Simulation summary

According to DFT-LDA, BaAg2S2 (P-3m1) has a shear modulus (Hill average) of 22.21 GPa, a Young's modulus (Hill average) of 60.75 GPa, an elastic constant C11 of 117.3 GPa, an elastic constant C12 of 54.97 GPa and an elastic constant C13 of 55.33 GPa.

According to PET-OMAD-S (machine-learned potential), orthorhombic ordered Au3Sn0.5Ge0.5 (Pmm2, #25) has a shear modulus (Hill average) of 18.66 GPa, a Young's modulus (Hill average) of 53.36 GPa, a Poisson's ratio (Hill average) of 0.429, a longitudinal speed of sound in a polycrystal of 3.069 km/s, a transverse speed of sound in a polycrystal of 1.079 km/s and an elastic Debye temperature of 139.9 K.

At the MACE-MPA-0 (machine-learned potential) level, rhombohedral Bi1 Cs1 Li6 O6 (R-3m, #166) shows a shear modulus (Hill average) of 55.00 GPa, a Young's modulus (Hill average) of 135.9 GPa, an elastic constant C11 of 161.9 GPa, an elastic constant C12 of 57.62 GPa, an elastic constant C13 of 36.92 GPa and an elastic constant C33 of 185.0 GPa.

At the MACE-MPA-0 (machine-learned potential) level, orthorhombic Al9 Ta1 Ti1 W1 (Fmm2, #42) shows a shear modulus (Hill average) of 100.7 GPa and a Young's modulus (Hill average) of 248.1 GPa.

At the r2SCAN+D3(BJ)-ATM level, cubic ordered InSb0.25As0.75 (P-43m, #215) shows a shear modulus (Hill average) of 25.83 GPa, a Young's modulus (Hill average) of 66.95 GPa, an elastic constant C11 of 77.57 GPa, an elastic constant C12 of 43.37 GPa, an elastic constant C44 of 34.05 GPa and a Poisson's ratio (Hill average) of 0.296.

At the PET-OMAD-S (machine-learned potential) level, orthorhombic Hf1 Sn1 Te4 (Imma, #74) shows a shear modulus (Hill average) of 10.30 GPa, a Young's modulus (Hill average) of 27.30 GPa, a Poisson's ratio (Hill average) of 0.325, a longitudinal speed of sound in a polycrystal of 2.354 km/s, a transverse speed of sound in a polycrystal of 1.198 km/s and an elastic Debye temperature of 127.0 K.

According to DFT (PBEsol), CdO (Fm-3m) has a shear modulus (Hill average) of 48.34 GPa, a Young's modulus (Hill average) of 130.6 GPa, an elastic constant C11 of 214.9 GPa, an elastic constant C12 of 111.6 GPa, an elastic constant C44 of 46.25 GPa and a Poisson's ratio (Hill average) of 0.351.

According to r2SCAN meta-GGA, chalcopyrite AgGaSe2 has a shear modulus (Hill average) of 17.59 GPa, a Young's modulus (Hill average) of 47.93 GPa, an elastic constant C11 of 77.80 GPa, an elastic constant C12 of 50.05 GPa and an elastic constant C13 of 50.52 GPa. In the lab, it shows a C11 of 80.1 GPa (inelastic neutron scattering), a C12 of 51.6 GPa (inelastic neutron scattering) and a C13 of 52.6 GPa (inelastic neutron scattering).

According to MACE-MPA-0 (machine-learned potential), orthorhombic Fe3 O5 (Amm2, #38) (remark: doubtful) has a shear modulus (Hill average) of 58.11 GPa, a Young's modulus (Hill average) of 154.3 GPa, a Poisson's ratio (Hill average) of 0.328, a longitudinal speed of sound in a polycrystal of 7.290 km/s, a transverse speed of sound in a polycrystal of 3.691 km/s and an elastic Debye temperature of 537.4 K.

According to MACE-MPA-0 (machine-learned potential), cubic BaZrO3 (Pm-3m, #221) (Amm2 symmetry before relaxation) has a shear modulus (Hill average) of 85.48 GPa, a Young's modulus (Hill average) of 215.4 GPa, an elastic constant C11 of 285.2 GPa, an elastic constant C12 of 81.89 GPa, an elastic constant C44 of 76.12 GPa and an energy relative to the Pm-3m structure of 0.00 meV/atom. When it is measured, the shear modulus is 103 GPa and the Young's modulus is 240.5 GPa (polycrystal, 96% dense, 298 K).

According to MACE-MPA-0 (machine-learned potential), InGa3Al2N6 (P3m1) has a shear modulus (Hill average) of 90.78 GPa, a Young's modulus (Hill average) of 229.6 GPa, an elastic constant C11 of 313.7 GPa, an elastic constant C12 of 98.32 GPa, an elastic constant C13 of 70.68 GPa and an elastic constant C33 of 355.1 GPa.

At the PET-OMat-S (machine-learned potential) level, trigonal ordered Ge0.25Si0.75C (P3m1, #156) (lattice parameters set to PbSi3C4 values) shows a shear modulus (Hill average) of 145.5 GPa, a Young's modulus (Hill average) of 305.4 GPa, an elastic constant C11 of 333.9 GPa, an elastic constant C12 of 27.31 GPa, an elastic constant C13 of -5.03 GPa and an elastic constant C33 of 317.7 GPa.